According to DFT (r2SCAN), Sr2ZrTaO6 (Fm-3m) has an a-axis length of 8.179 angstrom, a mass per unit volume of 6.598 g/cc, an average nearest-neighbor distance ⟨dNN⟩ of 2.187 angstrom, a shortest Ta–neighbor distance in the first coordination shell of 2.000 angstrom and a largest Ta–ligand distance in the first coordination shell of 2.000 angstrom. At the DFT (PBEsol) level, YAgPb (P63/mmc) shows a theoretical bandgap energy of 0.0 eV. According to PET-OMat-S (machine-learned potential), HgSn2ZnSe4 (P2/m, #10) (remark: without LO-TO splitting) has a highest Γ-point phonon frequency of 146 cm^-1. According to DFT (PBEsol), InSc2YN (P4/mmm, #123) (biaxially strained by -1.5% in the (100) plane) has a density of states N(E) averaged over approximately EF ± 0.2 eV of 0.440 states/eV per atom, a strain energy per atom of 6.598 meV/atom and an average in-plane normal stress (+ tensile, − compressive) of -3.780 GPa. At the HSE06+D3 level, SnS2 (P21/c, #14) (biaxially strained by -3% in the (100) plane) shows an atomic volume of 28 Å³/atom. At the DFT (r2SCAN) level, Mg6Zn3HgS2Te8 (Cm) (+1% biaxial strain in the (100) plane) shows a strain energy per atom of 1.444 meV/atom and an average in-plane normal stress (+ tensile, − compressive) of 0.753 GPa. According to DFT (PBEsol), PbZr2SrBa2O9 (P-3m1, #164) (remark: doubtful) has a hole effective mass (harmonic mean over directions) of 1.209 m₀. According to SevenNet-l3i5 (machine-learned potential), Rh4Hf4Sb3As (P-43m, #215) has a lowest optical phonon frequency at Γ (imaginary shown as negative) of 81.49 cm^-1. At the DFT (r2SCAN) level, SrNiAl2 (Cmcm) shows a formation enthalpy of -0.5 eV atom⁻¹. At the DFT (r2SCAN) level, B19 IrMo shows an atomic volume of 15 Å³/atom. In experiments on it, the volume is 14.64 Å³/atom (diffraction). According to MACE-MPA-0 (machine-learned potential), Ga2Co4TaSc (P-6m2, #187) has an atomic volume of 14 Å³/atom. According to TM, ZrSeTe (Cm, #8) (remark: doubtful: it includes the strain energy of another functional's geometry) has a formation enthalpy of -1.2 eV atom⁻¹. According to MS1, Hf3SSe3Te2 (Cm, #8) (uniaxial strain ∥ [010]: -0.75%) has a theoretical bandgap energy of 0.0 eV. At the DFT (PBEsol) level, In2V3HfC2 (P3m1, #156) shows a formation enthalpy of -0.5 eV atom⁻¹. At the HSE03 level, HgCu2SiSeTe3 (Cm, #8) shows a theoretical min. direct gap of 0.616 eV. At the HLE16 level, NaRb3S2 (P-4m2, #115) shows a theoretical bandgap energy of 3.5 eV. According to r2SCAN+D3(BJ), ScAuO2 (R-3m, #166) (in the AgScO2 lattice) has a conduction-band effective mass of 0.60 m₀. According to DFT (r2SCAN), Al4CuPt2 (C2/m, #12) has an atomic volume of 14 Å³/atom. According to DFT (PBEsol), CdZnS2 (P3m1) (+2% biaxial strain in the (0001) plane, other dimensions held) has a hole effective mass (harmonic mean over directions) of 0.398 m₀, a strain energy per atom of 6.958 meV/atom and an average in-plane normal stress (+ tensile, − compressive) of 2.718 GPa. According to hybrid DFT (HSE06), PbSnSeTe (P63mc) (remark: doubtful: it includes the strain energy of another functional's geometry) has a formation enthalpy of -0.3 eV atom⁻¹. According to hybrid DFT (HSE06), hcp Fe (uniaxial strain ∥ [1-100]: +1%) has an atomic volume of 10 Å³/atom. Measurements on unstrained Fe (Im-3m) find a volume of 11.70 Å³/atom (8 K, diffraction). At the DFT (LDA) level, gray As (R-3m) (+2.4% biaxial strain in the (0001) plane) (remark: without LO-TO splitting) shows a highest Γ-point phonon frequency of 222 cm^-1. In experiments on As (R-3m), the highest zone-centre phonon is 256 cm⁻¹ (at room temperature, by Raman spectroscopy, on a single crystal). According to OFR2, CaFeNiSi2 (F222) has a density of states N(E) averaged over approximately EF ± 0.4 eV of 0.552 states/eV per atom. According to DFT (r2SCAN), Li2CdIn (F-43m) has a density of states N(E) averaged over approximately EF ± 0.2 eV of 0.247 states/eV per atom and an average vF of 11.33 10⁵ m/s.